Computed values

Crystal  Symmetry  measured  Method  Remark  Result
NiFe4S4  Cmcm  -  r²SCAN+rVV10  -  maximum local magnetic moment 2.87 μ_B; net magnetization 0.25 T; abs(P(EF)) 19 %; lowest energy among non-FM spin configurations, referenced to FM -143 meV per magnetic atom
Pb2FeOsO6 (lead iron osmium oxide)  I4/m  -  r²SCAN+U  -  maximum local magnetic moment 3.95 μ_B; net magnetization 0.00 T; lowest energy among non-FM spin configurations, referenced to FM -125 meV per magnetic atom
Cs3Co2Cl9 (cesium cobalt chloride)  P-3m1  -  r²SCAN+U+rVV10  -  maximum local magnetic moment 2.31 μ_B; net magnetization 0.13 T; abs(P(EF)) 100 %; lowest energy among non-FM spin configurations, referenced to FM 6 meV per magnetic atom
MnFeCoIr  F-43m  -  r²SCAN  -  maximum local magnetic moment 3.49 μ_B; net magnetization 2.04 T; abs(P(EF)) 95 %; lowest energy among non-FM spin configurations, referenced to FM 73 meV per magnetic atom
O8 Os1 P2 Tl1  P-3  -  r²SCAN  -  maximum local magnetic moment 1.34 μ_B; net magnetization 0.00 T; lowest energy among non-FM spin configurations, referenced to FM -25 meV per magnetic atom
Nb-Co-Be compound NbCoBe4  P6/mmm  -  r²SCAN  -  maximum local magnetic moment 1.32 μ_B; net magnetization 0.08 T; abs(P(EF)) 5 %; lowest energy among non-FM spin configurations, referenced to FM -41.6 meV per magnetic atom
Fe3Si  Pm-3m  Fe3Si (DO3 ordered, Fm-3m): ordered moment 1.35 μB (for Fe, polarized neutron diffraction); Fe3Si (Fm-3m): saturation magnetisation 1.24 T  GGA-PBE  -  maximum local magnetic moment 2.13 μ_B; net magnetization 1.59 T; abs(P(EF)) 71 %; lowest energy among non-FM spin configurations, referenced to FM 32 meV per magnetic atom
MnTlSb (manganese thallium antimonide)  P4/nmm  -  r²SCAN  -  maximum local magnetic moment 4.14 μ_B; net magnetization 0.00 T; abs(P(EF)) 0.0 %; lowest energy among non-FM spin configurations, referenced to FM -241 meV per magnetic atom
Cr2O3F3  Fdd2  -  r²SCAN+rVV10  -  maximum local magnetic moment 1.48 μ_B; net magnetization 0.37 T; lowest energy among non-FM spin configurations, referenced to FM 95 meV per magnetic atom
GaAl2CrO6 (gallium aluminum chromium oxide)  Cm  -  r²SCAN+U  -  maximum local magnetic moment 2.39 μ_B; lowest energy among non-FM spin configurations, referenced to FM -12 meV per magnetic atom
NaLiO6 (sodium lithium oxide)  I-42d  -  r²SCAN  the magnetic order is undecided  maximum local magnetic moment 0.30 μ_B; net magnetization 0.00 T; lowest energy among non-FM spin configurations, referenced to FM 0.0 meV per magnetic atom
Mn5Fe2S8 (manganese iron sulfide)  P-42m  -  r²SCAN  -  maximum local magnetic moment 4.13 μ_B; net magnetization 0.55 T; lowest energy among non-FM spin configurations, referenced to FM -293.8 meV per magnetic atom